Formula	Symmetry	System	Theory	Remark	Result	lab value
GaAl5P2Sb4	Cm, #8	-	PBEsol	-	calculated smallest direct gap 0.431 eV	-
K2SbNbO6	Pm, #6	[100]–[010] shear strain: +4.5%	PBE0@PBE	-	calculated band gap 3.20 eV	-
Cd4SeTe3	Pmm2, #25	biaxially strained by -3% in the (100) plane	PBEsol	-	hole conductivity effective mass (directional harmonic mean) 0.152 m₀; E_strain 13.11 meV atom⁻¹; average in-plane stress (tensile positive) -2.012 GPa	-
C54 titanium disilicide	-	biaxially strained by +1.5% in the (010) plane	optB86b-vdW	-	N(E) within ~0.2 eV of EF 0.387 states/eV per atom	-
SnO	-	sheet, +2% biaxial strain in its plane	PBEsol	-	E_vac − E_VBM 5.42 eV	-
NbTi3C2Si2	Pmm2, #25	biaxially strained by +1% in the (010) plane	optB88-vdW	-	V/N 14.3 A^3/atom	-
galena (PbS)	Fm-3m	+1.5% uniaxial strain along [001], other dimensions held	PBEsol	-	mean NN distance 2.952 angstrom; shortest S–neighbor distance in the first coordination shell 2.952 angstrom; maximum distance from S to its first-shell neighbors 2.997 angstrom	-
Co2Ni3Si10	I4/mmm	-1.5% biaxial strain in the (001) plane	optB88-vdW	-	calculated band gap 0.00 eV	-
KHgCl3	Pm-3m, #221	-	r²SCAN	-	a-axis lattice constant 5.275 angstrom; D_calc 3.914 g/cm^3; mean NN distance 2.856 angstrom; shortest Cl–neighbor distance in the first coordination shell 2.638 angstrom; maximum distance from Cl to its first-shell neighbors 2.638 angstrom	-
Ca2HgSb	Fm-3m	+3% biaxial strain in the (111) plane	LDA	-	N(E) within ~0.2 eV of EF 0.733 states/eV per atom; average band velocity magnitude at EF 5.603 10⁵ m/s; average in-plane stress (tensile positive) 2.477 GPa	-
titanium orthosilicate	Cmmm, #65	uniaxial [100] strain of +2.4%, laterally clamped	PBE	-	calculated smallest direct gap 1.113 eV	-
W2SSeTe2	P3m1	+1.5% biaxial strain in the (0001) plane	r2SCAN+D3(BJ)	without LO-TO splitting	highest-frequency Γ mode without LO–TO splitting 388 cm^-1	-
Ga2AlP3	P3m1, #156	-	PBE	-	V/N 20.9 A^3/atom	-
InGaS2	R3m, #160	-	HSE06@PBE	-	calculated band gap 1.65 eV	-
FeCoAs2O8	C2, #5	-	PBE+U	-	magnetization M 0.00 μB per atom	-
rhombohedral bismuth selenide	-	biaxially strained by +2% in the (0001) plane	PBE	doubtful: the gap is so narrow that the bands may be crossed or inverted	calculated band gap 0.06 eV	unstrained Bi2Se3 (tetradymite, R-3m): band gap 0.27 eV (298 K)
Fe6AuSn4	R-3m, #166	-	LDA	-	magnetization M 1.10 μB per atom	-
Zn5S3SeTe	Imm2, #44	biaxially strained by -0.5% in the (001) plane	PBEsol	-	E_strain 0.341 meV atom⁻¹; average in-plane stress (tensile positive) -0.399 GPa	-
Pb3Si3N8	R3	-	PET-MAD-S 1.6 (machine-learned potential)	-	lowest zone-center optical phonon frequency (negative if imaginary) 64.14 cm^-1	-
TaNbMo2S8	Pm, #6	-	r2SCAN+rVV10	-	N(E) within ~0.4 eV of EF 0.462 states/eV per atom	-
LaYAl2O6	R32, #155	-	PBEsol	-	me* 1.26 m₀	-
ScFeGe	P-62m, #189	biaxially strained by +0.5% in the (10-10) plane	LDA	-	N(E) within ~0.2 eV of EF 1.141 states/eV per atom; DOS spin polarization near EF -52.27 %; maximum spin magnetic moment on a single atom 1.690 Bohr magnetons	unstrained ScFeGe (hexagonal Fe2P-type, P-62m): ordered moment 0.53 μB (single crystal, for Fe, 4 K, single-crystal neutron diffraction)
zinc-blende AlP	F-43m	-	LAK	-	VRH Poisson's ratio 0.241; empirically estimated Vickers hardness 8.547 GPa; polycrystalline P-wave velocity 8.462 km s⁻¹; isotropic aggregate VS 4.942 km s⁻¹; Debye temperature ΘD from the average sound velocity 593.7 K	Knoop hardness 500 kgf/mm² (zincblende, 300 K), Debye temperature 687 K (300 K)
LaIr3Ge2	P6/mmm	+3% uniaxial strain along [1-100]	PBEsol	-	V/N 17.7 A^3/atom	-